First-principles data

DFT-PBEsol run on Ru2TaTi(1 1 0) surface (space group P4/mmm), t_film = 6.5 Å finished: mean NN distance = 2.627 Å, height difference between the highest and lowest nuclei in the film = 4.442 Å, shortest nearest-neighbor distance = 2.575 Å
MACE-MPA-0+D3(BJ) (machine-learned potential) run on TaYO4 (space group P21) finished: Hill-averaged shear modulus G_H = 79.64 GPa, VRH-averaged elastic modulus E = 204.3 GPa [expt.: TaYO4 (P2/c): Young's modulus = 182 GPa (film, nanoindentation)]
DFT-PBEsol run on MgO(1 1 0) surface, t_film = 11.9 Å finished: valence band maximum below the vacuum level = 4.68 eV [expt.: MgO (Fm-3m): ionisation energy = 6.7 eV (MIES)]
DFT-PBEsol run on YTeF (space group R-3m), (11-20) surface, 4.1 Å film finished: mean NN distance = 2.547 Å, height difference between the highest and lowest nuclei in the film = 2.536 Å, shortest nearest-neighbor distance = 2.170 Å
DFT-PBE run on hcp Mn(0001) surface, t_film = 8.0 Å (remark: doubtful) finished: mean NN distance = 2.360 Å, height difference between the highest and lowest nuclei in the film = 5.850 Å, shortest nearest-neighbor distance = 2.360 Å
rigid-ion Morse (force field) run on reidite (ZrSiO4) (space group I41/a), (0 0 1) face, t_film = 10.5 Å finished: surface energy per unit area = 1.73 J/m²
DFT-PBE run on wurtzite InSb(10-10) surface, t_film = 12.1 Å finished: electron affinity (EA) = 4.08 eV [expt.: InSb (F-43m): electron affinity = 4.59 eV (300 K)]
DFT (r2SCAN) run on chalcopyrite InCuSe2(1 1 0) surface, t_film = 6.1 Å finished: valence band maximum below the vacuum level = 5.32 eV [expt.: InCuSe2 (I-42d): ionisation energy = 5.65 eV (single crystal, (011) face, photoelectron spectroscopy)]